Calculated properties

At the PET-MAD-S 1.6 (machine-learned potential) level, Si3 Sn1 in P-4m2 (+3% strain applied along the [100] axis) shows an average volume per atom of 23.8 Å^3/atom. At the r²SCAN+rVV10 level, Ba2MgCdAu4Zn4 in C2/m shows an average volume per atom of 22.2 Å^3/atom. According to r2SCAN, Mo2 Ru3 in I4/mmm has an average volume per atom of 14.8 Å^3/atom. According to r2SCAN, HgZn4Te5 in R3m (+1.5% uniaxial strain along [1-100]) has an average volume per atom of 30.1 Å^3/atom. According to SCAN, SrCO3 in R3m has an average volume per atom of 12.7 Å^3/atom. Measurements on SrCO3 (Pnma) find a volume of 12.84 Å³/atom (diffraction). According to r2SCAN, LiLuSi2O6 in R-3 has an average volume per atom of 10.3 Å^3/atom. At the PBEsol level, Ir4RhAl5 in P4/m shows an average volume per atom of 13.3 Å^3/atom. At the LDA level, Al1 C1 O1 Sc1 in P63mc shows an average volume per atom of 11.2 Å^3/atom. Experimentally, Al1 C1 O1 Sc1 (R-3m) has a volume of 11.55 Å³/atom (293 K, diffraction). According to SevenNet-l3i5 (machine-learned potential), Ge2 Pb1 Si2 in R3m has an average volume per atom of 26.2 Å^3/atom. According to r²SCAN+SOC, Mo3 N4 V1 in P-6m2 has an average volume per atom of 9.6 Å^3/atom. At the r2SCAN level, Co1 La1 Ni1 P2 in I-4m2 (+2% equibiaxial strain in (001)) shows an average volume per atom of 16.3 Å^3/atom. At the PBEsol level, Be2Si2PBi3 in C2 shows an average volume per atom of 23.7 Å^3/atom. According to r²SCAN-L, Au3 Hf2 Rh1 in P4mm has an average volume per atom of 18.0 Å^3/atom. At the r2SCAN level, Hg1 Nb1 Rh2 in I4/mmm (+1% equibiaxial strain in (001)) shows an average volume per atom of 16.1 Å^3/atom. According to AM05, Ga4AlPSb4 in R3m has an average volume per atom of 27.2 Å^3/atom. According to PBEsol, Ge1 Si1 Ti1 W1 in Pmm2 has an average volume per atom of 14.9 Å^3/atom. According to optB88-vdW, Cd4 Se3 Te1 in Cm has an average volume per atom of 31.7 Å^3/atom. According to PET-OMAD-S (machine-learned potential), As3 La4 Sb1 in Cmmm has an average volume per atom of 30.3 Å^3/atom. At the HSE06 level, K2 Pt1 Sb2 in Cmcm shows an average volume per atom of 33.5 Å^3/atom. At the HSE06 level, Al4 B1 P5 in R3m shows an average volume per atom of 18.8 Å^3/atom. According to HSE06, Cd5 Se1 Te4 in R3m (-1% equibiaxial strain in (0001)) has an average volume per atom of 33.6 Å^3/atom. At the r2SCAN level, Hf2 Mo2 V1 in R-3m shows an average volume per atom of 17.3 Å^3/atom. According to HSEsol, Ga1 Pt2 Zr1 in P63/mmc has an average volume per atom of 16.8 Å^3/atom. At the LDA level, Be1 Cd3 S2 Se2 in R3m shows an average volume per atom of 22.9 Å^3/atom. At the SevenNet-l3i5 (machine-learned potential) level, Au2 Pd3 V1 in Cmmm (remark: not the ground state) shows an average volume per atom of 16.1 Å^3/atom. According to r2SCAN, Al2 K1 Rb1 S4 in Pm has an average volume per atom of 30.6 Å^3/atom. According to r²SCAN+D3(BJ), Cl5 O1 Rb2 W1 in I4mm (+0.75% strain applied along the [001] axis) has an average volume per atom of 26.1 Å^3/atom. At the PBEsol level, IrIn6 in P4/mmm shows an average volume per atom of 23.6 Å^3/atom. At the LDA level, Al1 In1 Sb2 in Pmmn shows an average volume per atom of 24.4 Å^3/atom. According to SevenNet-l3i5 (machine-learned potential), Y2PtO2 in I4/mmm has an average volume per atom of 18.1 Å^3/atom. According to HSE06, Al2 Nb3 V3 in I4mm has an average volume per atom of 15.6 Å^3/atom. At the r²SCAN+D3(BJ)-ATM level, MgLa2SnO6 in R-3 shows an average volume per atom of 12.8 Å^3/atom.